DFT results

Task: estimate the vdW-DF-cx result for Fe4Pd3Ni (space group I4/mmm).
Answer: mean density of states in a window of roughly ±0.2 eV centred on E$_{F}$ 0.638 states/eV per atom, spin polarization around the Fermi energy -55.40 % and maximum site-projected spin moment 2.795 Bohr magnetons

Task: estimate the LAK result for HfB$_{12}$ (space group Fm$\bar{3}$m).
Answer: mean density of states in a window of roughly ±0.4 eV centred on E$_{F}$ 0.092 states/eV per atom

Q: What does MACE-MPA-0 (machine-learned potential) give for Sc9Al3O2 (space group P-3m1) (-3.6% uniaxial strain along [11-20], other dimensions held)?
A: The energy difference ΔE with respect to the unstrained lattice is 12.07 meV atom⁻¹ and the uniaxial tensile stress (negative in compression) is -6.039 GPa.

Task: estimate the DFT (PBEsol) result for Ho2CN2O2 (space group P-3m1).
Answer: maximum site-projected spin moment 3.845 Bohr magnetons

Q: What does PET-OMAD-S (machine-learned potential) give for Sr2Cu2O5 (space group Pbam)?
A: The volume is 12 A^3/atom.

Task: estimate the rev-vdW-DF2 result for SnGeTe$_{3}$ (space group P$\bar{3}$1m).
Answer: bulk modulus K 30 GPa

Task: estimate the DFT (PBEsol) result for Ca2NiGe2 (space group C2/m).
Answer: volume 20 A^3/atom

Task: estimate the r2SCAN+rVV10 result for SbOBr (space group P4/nmm) (+3% biaxial strain in the (001) plane).
Answer: m$_{h}$* (harmonic average over directions) 0.780 m0, energy difference ΔE with respect to the unstrained lattice 17.46 meV atom⁻¹ and ⟨σ$_{∥}$⟩ (tension positive) 4.613 GPa

Task: estimate the PBEsol+SOC result for BiIn$_{2}$IrO$_{8}$ (space group Cmmm).
Answer: mean density of states in a window of roughly ±0.4 eV centred on E$_{F}$ 0.280 states/eV per atom, maximum site-projected spin moment 0.578 Bohr magnetons and magnitude of the largest atomic orbital magnetic moment 0.011 Bohr magnetons

Task: estimate the DFT (PBEsol) result for IrCr$_{8}$ (space group I4/mmm) (under uniaxial strain of -1.5% in the [001] direction).
Answer: mean density of states in a window of roughly ±0.2 eV centred on E$_{F}$ 1.027 states/eV per atom, energy difference ΔE with respect to the unstrained lattice 3.494 meV atom⁻¹ and uniaxial tensile stress (negative in compression) -6.572 GPa

Q: What does BEEF-vdW give for U3RuRh2Sn3 (space group P-6) (+0.5% biaxial strain in the (0001) plane)?
A: The volume is 22 A^3/atom.

Q: What does HSE12 give for WAu3 (space group Pmmn)?
A: The calculated bandgap energy is 0.0 eV.

Q: What does DFT-LDA give for BeNa2GeS4 (space group I-4) (remark: doubtful: it includes the strain energy of another functional's geometry)?
A: The formation enthalpy is -1.0 eV/atom.

Q: What does DFT (PBEsol) give for PbTi$_{3}$O (space group Cmcm)?
A: The density ρ is 8.041 g/cm3, the average nearest-neighbor distance is 2.230 Å, the a is 3.206 Å, the lattice parameter b is 11.51 Å, the c lattice constant is 8.209 Å and the average distance from the Ti site to its 2 nearest neighbors is 2.077 Å.

Q: What does PET-OMat-S (machine-learned potential) give for Ru$_{6}$WSi$_{5}$ (space group Cmmm) (remark: without LO-TO splitting)?
A: The highest-frequency Γ mode without LO–TO splitting is 396 cm⁻¹.

Task: estimate the r2SCAN meta-GGA result for SrMgO4 (space group C2).
Answer: m$_{h}$* (harmonic average over directions) 1.831 m0, Voigt–Reuss–Hill shear modulus 39.90 GPa, polycrystalline Young's modulus (Hill) 106.2 GPa, Poisson's ratio (Voigt–Reuss–Hill average) 0.331 and longitudinal sound velocity v$_{l}$ (polycrystalline) 6.306 km/s

Task: estimate the LAK result for AlAsSiS (space group P3m1) (-0.5% (0001) biaxial strain).
Answer: strong-absorption onset (α = 10 μm⁻¹) 3.228 eV, optical reflectivity at a wavelength of 589 nm 23.51 %, n at 589 nm 2.883, extinction coefficient k at 589 nm 0.000, n at 193 nm 2.398 and extinction coefficient k at 193 nm 1.855

As measured, C6H10N2O4 (Ibam) has a volume of 8.17 Å³/atom (293 K, diffraction).
Task: estimate the r2SCAN+D3(BJ) result for C$_{6}$H$_{10}$N$_{2}$O$_{4}$ (space group Ibam).
Answer: volume 8 A^3/atom

Task: estimate the DFT-LDA result for SnNb$_{2}$ (space group P6$_{3}$/mmc).
Answer: calculated bandgap energy 0.0 eV

Task: estimate the SevenNet-0 (machine-learned potential) result for GeSi3C3 (space group R3m).
Answer: lowest optical phonon frequency at Γ (imaginary shown as negative) 19.00 cm⁻¹

Task: estimate the OFR2 result for PdCs$_{2}$Te$_{2}$ (space group Immm).
Answer: calculated lowest direct bandgap 1.412 eV

Task: estimate the mBEEF result for Sn4S4Se3Te (space group P3m1) (remark: doubtful: it includes the strain energy of another functional's geometry).
Answer: formation enthalpy -0.3 eV/atom

Task: estimate the r2SCAN meta-GGA result for Al$_{6}$Cu$_{3}$Co (space group P3m1) (under uniaxial strain of -0.5% in the [1$\bar{1}$00] direction).
Answer: volume 14 A^3/atom

Task: estimate the HSE06+D3 result for Au$_{2}$CaGeS$_{2}$Se$_{2}$ (space group C2) (+1.2% (100) biaxial strain).
Answer: a 10.69 Å, lattice parameter b 7.169 Å, c lattice constant 6.521 Å, density ρ 5.986 g/cm3, average nearest-neighbor distance 2.378 Å and shortest Au–X distance (X in the first shell) 2.320 Å

Task: estimate the MS0 result for FeHf$_{3}$ (space group Cmcm).
Answer: calculated bandgap energy 0.0 eV

Q: What does r2SCAN meta-GGA give for ordered Ta$_{0.2}$Nb$_{0.8}$Ru (space group P2/m) (at 5 GPa)?
A: The maximum first-shell bond length around tantalum is 2.649 Å and the volume change is -1.907 %.

Task: estimate the r2SCAN meta-GGA result for CdPbSe$_{2}$ (space group C2/m).
Answer: m$_{h}$* (harmonic average over directions) 0.308 m0

Task: estimate the SevenNet-0 (machine-learned potential) result for CoTaHfSi$_{2}$ (space group I$\bar{4}$m2).
Answer: C$_{11}$ 173.3 GPa, C$_{12}$ 253.9 GPa, C$_{13}$ 163.0 GPa, C$_{33}$ 304.5 GPa and C$_{44}$ 48.78 GPa

Q: What does r2SCAN meta-GGA give for In$_{2}$MgSe$_{2}$Te$_{2}$ (space group C2)?
A: The bulk modulus K is 28 GPa.

Task: estimate the B3LYP result for CoTeCl (space group P2$_{1}$/m).
Answer: calculated lowest direct bandgap 2.287 eV

Q: What does MACE-MPA-0 (machine-learned potential) give for ZrSnGe$_{2}$O$_{8}$ (space group P$\bar{4}$2m)?
A: The lowest optical phonon frequency at Γ (imaginary shown as negative) is -225.3 cm⁻¹.

Q: What does PET-OMat-S (machine-learned potential) give for SnCdPb$_{2}$S$_{4}$ (space group P4mm) (+1.5% (001) biaxial strain)?
A: The volume is 26 A^3/atom.